Calculated properties

crystal; symmetry; system; expt.; method; V/N [A^3/atom]
LiF; Fm-3m; +1% biaxial strain in the (111) plane; unstrained LiF (Fm-3m): volume 8.17 Å³/atom (diffraction); WC; 8